Computed values

compound  space group  system  measured  functional  result
LaPtGa2 intermetallic  Cmmm  biaxially strained by -1.5% in the (010) plane  -  r²SCAN  density of states within about 0.2 eV of the Fermi level 0.479 states/eV per atom; energy relative to the unstrained cell 6.197 meV/atom; mean in-plane stress, positive in tension -3.088 GPa
CoNi3Fe4 intermetallic  R3m  -  -  EAM (force field)  bulk modulus 144 GPa
C14H14N4O4  P-1  -  -  HSE06+D3(BJ)  computed band gap 3.1 eV
cesium indium chloride (CsInCl3)  R-3  -  CsInCl3 (charge-ordered distorted double perovskite, I4/m): optical gap 2.9 eV (300 K, optical absorbance in diamond anvil cell)  r2SCANh  computed band gap 2.2 eV